Task: estimate the PBEsol result for HfNiGe (hafnium nickel germanide) (P4/nmm, no. 129) (fixed PdNiGe cell).
Answer: calculated band gap 0.00 eV

Task: estimate the r2SCAN result for ordered TiGe0.5Si0.5O4 (C2/m, no. 12).
Answer: avg. NN distance at the Ti site (6 neighbors) 1.949 Å

Task: estimate the PBEsol result for Ba3ZrTi2O9 (barium zirconium titanium oxide) (P4/mmm, no. 123) (biaxial ε∥ = +1.5%, (100) plane).
Answer: volume per atom 13.5 Å^3/atom

Q: What does HSE03 give for ordered BaZr0.5Ti0.5O3 (Fm-3m, no. 225) (biaxial ε∥ = +2%, (001) plane)?
A: The calculated minimum direct energy gap is 3.511 eV.

Q: What does MACE-MPA-0 (machine-learned potential) give for LiCo6B4 (lithium cobalt boride) (P-6m2, no. 187)?
A: The lowest optical phonon frequency at Γ (imaginary shown as negative) is 134.0 cm-1.

Task: estimate the PBEsol result for Pt2NCl (P-4m2, no. 115) (biaxial ε∥ = +0.8%, (001) plane).
Answer: lowest optical phonon frequency at Γ (imaginary shown as negative) 102.1 cm-1

Q: What does PBEsol give for BiGaO3 (bismuth gallium oxide) (R3c, no. 161)?
A: The mh* (harmonic average over directions) is 1.504 m_e.

Q: What does PBEsol give for ordered CdS0.8Se0.2 (R3m, no. 160)?
A: The enthalpy of formation is -0.60 eV atom⁻¹.

Task: estimate the SevenNet-l3i5 (machine-learned potential) result for LaTi2RuO6 (lanthanum titanium ruthenium oxide) (Cm, no. 8) (remark: doubtful; without LO-TO splitting).
Answer: highest-frequency Γ mode without LO–TO splitting 738 cm-1

Q: What does PBE give for BaCrSb2 (barium chromium antimonide) (I4/mmm, no. 139) (+2.4% uniaxial strain parallel to [100])?
A: The volume per atom is 30.5 Å^3/atom.

Task: estimate the PBE result for Na2ZnS2 (sodium zinc sulfide) (Ibam, no. 72).
Answer: volume per atom 21.6 Å^3/atom

Task: estimate the PBEsol result for YSc7N8 (yttrium scandium nitride) (P2/m, no. 10) (biaxial ε∥ = -4.5%, (001) plane).
Answer: strain-induced change in total energy 76.41 meV per atom and mean in-plane stress (negative in compression) -24.86 GPa

Task: estimate the SevenNet-0 (machine-learned potential) result for Ti7C2N5 (C2/m, no. 12) (C2/m-ordered, unlike-pair fraction 48%).
Answer: total energy minus that of the C2/m configuration in which 52% of pairs are unlike 3.726 meV per atom

Task: estimate the rev-vdW-DF2 result for SnSSe (P3m1, no. 156).
Answer: volume per atom 24.6 Å^3/atom

Task: estimate the PBEsol result for Mo2Zr4BN (P-3m1, no. 164).
Answer: DOS within ~0.2 eV of EF 0.870 states/eV per atom

Q: What does LDA give for ZnTe (F-43m)?
A: The VRH shear modulus G is 26.85 GPa, the aggregate Young's modulus Y (VRH) is 69.47 GPa, the elastic stiffness c11 is 79.28 GPa, the elastic stiffness c12 is 44.57 GPa and the elastic stiffness c44 is 35.98 GPa.
Experimentally, it has a shear modulus of 23 GPa (polycrystal, 298 K), a Young's modulus of 61.1 GPa, a C11 of 72.2 GPa (cubic), a C12 of 40.78 GPa (cubic, single crystal, 298 K, constant E) and a C44 of 31.15 GPa (cubic, single crystal, 298 K).

Q: What does WC give for Al2Mo (P4/mmm)?
A: The calculated band gap is 0.00 eV.
As measured, Al2Mo (phase not stated) has a band gap of 0 eV (metallic, no gap).

Q: What does LDA give for Ti2Fe4SnC (P4/mmm) (-2.4% biaxial strain in the (100) plane)?
A: The D(EF) is 0.147 states/eV per atom, the strain-induced change in total energy is 16.06 meV per atom and the mean in-plane stress (negative in compression) is -10.41 GPa.

Task: estimate the rev-vdW-DF2 result for GaB3N3P (Pmm2, no. 25).
Answer: length of lattice vector a 2.813 Å, lattice parameter b 6.616 Å, cell length c 5.065 Å, density ρ 3.085 g cm⁻³, mean NN distance 1.553 Å and shortest P–neighbor distance in the first coordination shell 1.780 Å

Task: estimate the PBE result for B2 AuZn (Pm-3m) (remark: doubtful).
Answer: density ρ 13.44 g cm⁻³

Q: What does PET-OMat-S (machine-learned potential) give for Rb2PdTe2 (rubidium palladium telluride) (Immm, no. 71) (biaxial ε∥ = +3%, (001) plane)?
A: The strain-induced change in total energy is 11.13 meV per atom and the mean in-plane stress (negative in compression) is 1.561 GPa.

Q: What does PW91 give for fcc Fe (Fm-3m) (remark: not the ground state)?
A: The DOS within ~0.2 eV of EF is 1.479 states/eV per atom, the average vF is 3.759 10⁵ m/s, the spin polarisation of the electronic states near the Fermi level is 12.15 % and the largest single-site spin moment (m_max) is 1.014 μB.
As measured, it has an ordered moment of 0.7 μB (γ, for Fe, neutron diffraction).

Task: estimate the MACE-MPA-0 (machine-learned potential) result for ZrBa2Si2O8 (P4bm, no. 100).
Answer: lowest optical phonon frequency at Γ (imaginary shown as negative) 28.09 cm-1

Task: estimate the r2SCAN result for LiCoF4 (lithium cobalt fluoride) (P21/c, no. 14) (remark: not the ground state).
Answer: lowest optical phonon frequency at Γ (imaginary shown as negative) 54.17 cm-1

Task: estimate the LDA result for MnBi2Te4 (manganese bismuth telluride) (R-3m, no. 166) (-4.5% uniaxial strain parallel to [11-20]).
Answer: largest single-site spin moment (m_max) 4.144 μB, strain-induced change in total energy 11.63 meV per atom and axial stress under uniaxial loading (tensile positive) -2.813 GPa
Experimentally, unstrained MnBi2Te4 (R-3m) has an ordered moment of 4.04 μB (for Mn, 10 K, neutron powder diffraction).

Q: What does PBEsol give for Pt3Al (Pm-3m) (-0.8% biaxial strain in the (001) plane)?
A: The DOS within ~0.2 eV of EF is 0.664 states/eV per atom, the average vF is 3.876 10⁵ m/s, the strain-induced change in total energy is 2.248 meV per atom and the mean in-plane stress (negative in compression) is -2.940 GPa.

Q: What does PET-OMAD-S (machine-learned potential) give for Hf2Zr2N3 (hafnium zirconium nitride) (R3m, no. 160)?
A: The enthalpy of formation is -1.70 eV atom⁻¹.

Task: estimate the HSE06@PBE result for Cs3Sb2I9 (P-3m1) (+2.4% biaxial strain in the (0001) plane).
Answer: calculated band gap 2.03 eV
In experiments on unstrained Cs3Sb2I9 (layered perovskite, P-3m1), the band gap is 2.05 eV.

Task: estimate the BLYP result for pseudobrookite-type magnesium dititanate (at 5 GPa).
Answer: mh* (harmonic average over directions) 1.045 m_e

Task: estimate the PET-OMat-S (machine-learned potential) result for RuCuNi intermetallic (P3m1, no. 156).
Answer: K0 198 GPa

Task: estimate the PBEsol result for GaAl11 intermetallic (Amm2, no. 38) (applied [010]–[001] shear of +3.38%).
Answer: DOS within ~0.4 eV of EF 0.386 states/eV per atom, strain-induced change in total energy 1.377 meV per atom and shear stress 0.978 GPa

Task: estimate the PBE result for Al2Cu intermetallic (Immm, no. 71).
Answer: length of lattice vector a 2.810 Å, lattice parameter b 3.800 Å, cell length c 8.274 Å, density ρ 4.417 g cm⁻³ and mean NN distance 2.700 Å
In experiments on Al2Cu (C16, I4/mcm), the density is 4.357 g/cm³.